Computed values

crystal, space group, case, method, remark, result, measured
GaAlBAs₃, P3m1, -, HSE06@PBE, -, calculated band gap 0.84 eV, -
ZrCrN2, P4/mmm, -, GGA-PBEsol, -, density of states within about 0.2 eV of the Fermi energy 0.352 states/eV per atom; mean Fermi speed 5.803 10⁵ m/s; DOS spin polarization near E_F 16.22 %; Hill-averaged shear modulus G_H 155.2 GPa; E_Hill 384.5 GPa; elastic stiffness constant C11 470.7 GPa, -
hexagonal close-packed Y, -, -, PET-OMat-S (machine-learned potential), -, volume 32.9 Å³/atom, volume 33.79 Å³/atom (diffraction)
W₄S₃Se₅, Cm, "Cm configuration, 40% heteroatomic pairs", r²SCAN+D3(BJ), -, ΔH_f -0.75 eV per atom, -
Nb₅O₁₂, C2, "(100) biaxial strain, ε = +0.8%", GGA-PBE, -, strain energy 0.703 meV atom⁻¹; mean biaxial stress (tension positive) 0.779 GPa, -
MoTe₂, -, 2D form, LDA, -, calculated band gap 1.20 eV, -
MgAl₂H₈, -, "2D form, strained +1% along both in-plane axes", HSE06, -, conduction band minimum below the vacuum level 2.78 eV, -
NbWS₂Se₂, -, "2D form, strained +0.75% along both in-plane axes", PET-OMat-S (machine-learned potential), -, strain energy 1.342 meV atom⁻¹; average in-plane stress (tensile positive) 0.895 N/m, -
Ag₄CuNiSn₂, Pm, "(010) biaxial strain, ε = -3.6%", GGA-PBEsol, -, out-of-plane strain ε_⊥ for the (010) orientation 4.234 %, -
Al₅B₂P₇, Imm2, "(001) biaxial strain, ε = -1.5%", PET-OMat-S+D3(BJ) (machine-learned potential), -, volume 17.1 Å³/atom, -
Pd4GeTi, P-6m2, at 6 GPa, SCAN, -, calculated band gap 0.00 eV, -
Sr4Cl5F3, P-43m, -, r²SCAN, -, volume 24.4 Å³/atom, -
HfZr3N4, R-3m, -, PET-OMat-S (machine-learned potential), -, lowest zone-center optical phonon frequency (negative if imaginary) 97.26 cm^-1, -
MgAuSn, F-43m, lattice fixed to that of MgCuSn, PET-OMat-S (machine-learned potential), -, longitudinal sound velocity v_l (polycrystalline) 3.584 km s⁻¹; transverse acoustic velocity v_T in polycrystalline form 0.534 km s⁻¹; θ_D from elastic constants 66.84 K, -
SbGaAs₂, Pm, -, GGA-PBEsol, -, ΔH_f 0.02 eV per atom, -
BePb4SSe4, I4mm, -, PET-MAD-S 1.6 (machine-learned potential), doubtful: it includes the strain energy of another functional's geometry, ΔH_f -0.54 eV per atom, -
CaCu₃Zn₂, Cmmm, "(010)-plane biaxial strain: -3%, cell clamped out of plane", GGA-PBE, doubtful, strain energy 22.88 meV atom⁻¹; mean biaxial stress (tension positive) -6.856 GPa, -
TaTiW₂, Pmmm, -, WC, -, density of states within about 0.2 eV of the Fermi energy 1.229 states/eV per atom; mean Fermi speed 4.487 10⁵ m/s, -
HgSnBi₂, R3m, -, GGA-PBEsol, -, mass per unit volume 8.144 g/cm³; average nearest-neighbor distance 2.882 Å; lattice parameter a 4.797 Å; c 22.63 Å; average distance from the Hg site to its 4 nearest neighbors 2.855 Å, -
Zn₂SSe, P3m1, "P3m1 configuration, 12% heteroatomic pairs", PBE+D4, doubtful: it includes the strain energy of another functional's geometry, ΔE relative to the P63mc configuration -0.128 meV atom⁻¹, -
Hg₄ZnS₅, R3m, "(10-10) biaxial strain, ε = -1.6%", PBE0+D3(BJ)-ATM, -, calculated band gap 1.25 eV, -
PdMnS₂, Pmm2, -, GGA-PBEsol, not the ground state, ΔH_f -0.35 eV per atom, -
CaPbSn₂O₆, P4/mmm, -, r²SCAN, without LO-TO splitting, highest Γ-point phonon frequency 801 cm^-1, -
NbMoSSe3, P3m1, -, GFN1-xTB (tight binding), doubtful: it relaxed to a cell whose proportions differ from the given one's by over 8%, volume 18.2 Å³/atom, -
NaAgSe, P4/nmm, -, LDA, -, lattice parameter a 4.131 Å; c 7.094 Å; mass per unit volume 5.757 g/cm³; average nearest-neighbor distance 2.785 Å; shortest center-to-vertex distance in the Ag coordination polyhedron 2.726 Å; largest Ag–ligand distance in the first coordination shell 3.175 Å, -
MoW₃S₈, Imm2, +1.2% uniaxial strain parallel to [001], PBE+D3(BJ), -, volume 17.5 Å³/atom, -
Ga2AsP, Cm, -2% uniaxial strain along [001], revPBE+D3, -, hole effective mass (harmonic mean over directions) 0.238 m_0, -
Li₂LuInO₄, I-4m2, -, GGA-PBE, without LO-TO splitting, highest Γ-point phonon frequency 522 cm^-1, -
LiNaTa₂O₆, R3, -, SevenNet-0+D3(BJ) (machine-learned potential), -, volume 11.4 Å³/atom, -
low-cristobalite GaPO₄, -, -1.6% uniaxial strain parallel to [010], LDA, -, electron effective mass 0.55 m_0, -
Pb₄TeSe₃, Pm-3m, "-3.6% strain along the [111] axis, no transverse cell relaxation", GGA-PBE, doubtful, strain energy 8.612 meV atom⁻¹, -
Mg2ScNbO6, P4/mmm, -, GGA-PBEsol, -, ΔH_f -2.49 eV per atom, -